DFT results

Within PET-MAD-S 1.6 (machine-learned potential), chalcopyrite MgSiN₂ (-0.75% axial strain in the [110] direction) is found to have a mean atomic volume of 10.5 Å³ per atom.
TaSi4C5 (R3m) was studied in PET-OMat-S (machine-learned potential), where its mean atomic volume equals 11.2 Å³ per atom.
Within DFT (PBEsol), ZrRuN2 (P-3m1) is found to have a mean atomic volume of 10.8 Å³ per atom.
Within DFT-LDA, HfNbV2O8 (P2/m) (+1.5% biaxial strain in the (001) plane) is found to have a mean atomic volume of 10.8 Å³ per atom.
Sb (P6/mmm) was studied in RPBE+D3, where its mean atomic volume equals 28.6 Å³ per atom. Measurements on Sb (R-3m) find a volume of 30.21 Å³/atom (299 K, diffraction).
GeScSbSe₂Te₂ (I-4m2) (+1.2% axial strain in the [001] direction) was studied in SevenNet-0 (machine-learned potential), where its mean atomic volume equals 29.0 Å³ per atom.
sulvanite-type Cu₃TaS₄ was studied in DFT (PBEsol), where its mean atomic volume equals 20.1 Å³ per atom.
CsCl-type LiAg was studied in PW91, where its mean atomic volume equals 15.9 Å³ per atom. When it is measured, the volume is 15.90 Å³/atom (diffraction).
YNiC2 (Amm2) was studied in DFT (PBE), where its mean atomic volume equals 12.3 Å³ per atom.
Within PET-OMat-S (machine-learned potential), orthorhombic PtSi (+1% isotropic strain within the (100) plane) is found to have a mean atomic volume of 15.4 Å³ per atom. When unstrained PtSi (Pnma) is measured, the volume is 14.95 Å³/atom (diffraction).
LiAgB2C2 (P-3m1) was studied in MACE-MPA-0 (machine-learned potential), where its mean atomic volume equals 9.1 Å³ per atom.
Within DFT (PBEsol), ScAlN₂ (P3m1) is found to have a mean atomic volume of 12.3 Å³ per atom.